Calculated properties

At the SevenNet-0 (machine-learned potential) level, BaSr3Mg2P3Cl3 in Cm shows an average volume per atom of 30 Å³/atom.
At the r²SCAN level, the (10-10) surface of ScAuGe in P63mc (11.2 Å film) shows a workfunction of 4.9 eV.
At the r²SCAN+D3(BJ) level, a freestanding sheet of monoclinic BiSbSeTe2 in No. 12 (2 monolayers) shows a cleaving energy of 0.3 J/m².
At the mBJ level, O-site N (N_O) in stishovite (silica) (with 25% nitrogen) shows a calculated HOMO-LUMO gap of 3.238 eV.
According to r²SCAN, monoclinic MgCdCaO3 in No. 12 has an effective mass of electrons of 0.35 m₀.
At the HSE06 level, a neutral S vacancy (V_S) (4-fold site) in a sheet of titanium trisulfide (TiS3) (32 atoms/cell) shows a calculated widest DOS gap near the Fermi level EF of 0.862 eV, a calculated HOMO-LUMO gap of 0.452 eV, a total spin moment ms of the cell of 2 μ_B and a largest atomic spin magnetic moment of 0.393 μ_B.
At the HSE06 level, monoclinic titanium(IV) chloride (TiCl4) in No. 13 shows a calculated bandgap energy of 3.7 eV.
At the LDA level, a neutral Mn vacancy in La2MnFeSi2 in P-4m2 (24-atom cell) shows a N(E) within ~0.4 eV of EF of 1.036 states/eV per atom, a spin polarization around the Fermi energy of -22.27 %, a total spin moment ms of the cell of 5.375 μ_B and a largest atomic spin magnetic moment of 2.035 μ_B.
According to PBE, the (11-20) surface of rhombohedral ordered ZnSe0.4Te0.6 in No. 160 (8.4 Å thin film) has a calculated smallest direct gap of 1.791 eV.
According to PBE, monoclinic Si8GeC5Sn2 in No. 8 has a crystallographic density Dx of 3.941 g/cc, an average nearest-neighbor distance of 2.015 angstrom, a lattice parameter a of 24.40 angstrom, a cell parameter along the b axis of 3.460 angstrom, a lattice parameter c of 6.134 angstrom and a conventional-cell β of 104.5 °.
At the LDA level, Ti-site Nb (Nb_Ti) in monoclinic ordered Hf0.5Ti0.5Cl4 in No. 3 (1 of 4 replaced) (remark: doubtful: it includes the strain energy of another functional's geometry) shows a substitution energy of 2.0 eV.
At the PBE level, the (10-10) surface of TiO in P-62m (7.1 Å film) (remark: doubtful: it includes the strain energy of another functional's geometry) shows a surface energy of 2.1 J/m².
According to PET-OMAD-S (machine-learned potential), the (11-20) surface of rhombohedral Mg2PBr in No. 160 (16.9 Å thin film) has a surface energy of 0.4 J/m².
At the PBEsol level, monoclinic yttrium niobate (YNbO4) in No. 4 shows a direction-averaged hole mass mh (harmonic mean) of 1.723 m₀.
According to PBEsol, B-site N (N_B) in tetragonal lutetium nickel borocarbide (LuNi2B2C) in No. 139 (with 10% nitrogen) (remark: doubtful: the average over energy may be far from the value at the Fermi level itself, and can even change the other way) has a N(E) within ~0.4 eV of EF of 0.421 states/eV per atom.
According to LDA, a neutral Se vacancy (V_Se) (site 1 of 2) in trigonal ordered InTe0.25Se0.5S0.25 in No. 156 (32-atom supercell, referenced to the pure elements) has a formation energy of 2.5 eV.
At the HSE06@PBE level, a freestanding sheet of orthorhombic SnMgO2 in No. 39 (1 monolayer) shows a calculated bandgap energy of 2.8 eV.
At the r²SCAN+D4 level, the (11-20) surface of BeZn2SSe2 in P3m1 (5.7 Å film) shows an ionization potential of 6.2 eV.
At the PET-MAD-S 1.6 (machine-learned potential) level, the (10-10) surface of rhombohedral ZrVN2 in No. 166 (3.6 Å thin film) shows a surface energy of 2.1 J/m².
At the PBE+D3(BJ) level, SnSSe in P2/m shows an effective mass of electrons of 0.41 m₀.
According to GLLB-SC, a freestanding sheet of monoclinic WMo2S6 in No. 8 (2 monolayers) has a calculated bandgap energy of 1.7 eV.
At the MEAM (force field) level, the (11-20) surface of L11 NiCu (5.0 Å thin film) shows a surface energy of 1.6 J/m².
At the r²SCAN level, a (001) film of Mg2Ag (about 10 Å thick, with Li for the outermost Mg) shows a calculated bandgap energy of 0.0 eV.
At the PBEsol level, rock-salt scandium nitride shows a lattice parameter a of 4.466 angstrom, a crystallographic density Dx of 4.397 g/cc, an average nearest-neighbor distance of 2.233 angstrom and a mean separation ⟨d⟩ between scandium and its 6 closest neighbors of 2.233 angstrom. As measured, it has a = 4.498 Å (powder X-ray diffraction) and a density of 4.21 g/cm³ (B1).